Formula  Space group  Case  Functional  Remark  Result  measured
ordered Sb₂Se₁.₅Te₁.₅  -  two-dimensional (2D) nanosheet, biaxially strained in plane by -1.5%  PET-MAD-S 1.6 (machine-learned potential)  -  energy difference ΔE with respect to the unstrained lattice 3.162 meV atom⁻¹; avg. in-plane σ_2D (tension > 0) -1.155 N/m  -
ordered Ge₁.₅Si₁.₅N₄  No. 146  sheared by +3% between the [0001] and [112̄0] axes  GGA-PBEsol  -  energy difference ΔE with respect to the unstrained lattice 3.091 meV atom⁻¹; shear stress 3.159 GPa  -
hexagonal lanthana  No. 164  biaxially strained by +3% in the (0001) plane  GGA-PBEsol  -  lattice parameter a 4.022 Å; c 5.797 Å; theoretical density 6.663 g/cm^3; mean nearest-neighbour distance 2.439 Å; shortest La–neighbor distance in the first coordination shell 2.370 Å; maximum first-shell bond length around lanthanum 2.717 Å  unstrained La2O3 (P-3m1): a = 3.93, c = 6.12 Å (powder X-ray diffraction), density = 6.51 g/cm³ (approximate)
natrite (sodium carbonate)  -  biaxially strained by +1.2% in the (100) plane  GGA-PBE  -  energy difference ΔE with respect to the unstrained lattice 0.745 meV atom⁻¹; ⟨σ_∥⟩ (tension positive) 1.071 GPa  -
Sr₂RuZrO₆  No. 87  -  GGA-PBEsol  -  total DOS at the Fermi energy 0.263 states/eV per atom; degree of spin polarisation around E_F -99.98 %; largest atomic spin magnetic moment 1.388 μ_B  -
InGaAlSb₃  No. 156  uniaxially strained by +0.75% along [11̄00]  HSE  doubtful: it includes the strain energy of another functional's geometry  energy difference ΔE with respect to the unstrained lattice 0.040 meV atom⁻¹  -
alpha-quartz-type FePO4  P3121  -  r²SCAN  not the ground state  ΔH_f -2.14 eV per atom  formation enthalpy = -1267 kJ/mol (α, 298 K)
NbMo₂ReS₈  No. 156  -  DFT-LDA  -  D(E) averaged from about 0.4 eV below to about 0.4 eV above E_F 0.391 states/eV per atom  -
K₂Ag₄Fe₂O₅  No. 14  -  PBE+U  -  largest atomic spin magnetic moment 3.680 μ_B  -
L10 CoPd  -  -  AM05  -  D(E) averaged from about 0.2 eV below to about 0.2 eV above E_F 1.250 states/eV per atom; average Fermi velocity 3.203 10⁵ m/s; degree of spin polarisation around E_F -76.74 %; largest atomic spin magnetic moment 1.869 μ_B  CoPd (alloy, Fm-3m): ordered moment = 2 μB (for Co, neutron diffuse scattering)
Mg₂AgCd  No. 225  at p = 4 GPa  WC  -  computed band gap 0.00 eV  -
In₂AlP₂As  No. 156  -  GGA-PBE  -  electron effective mass 0.07 m₀  -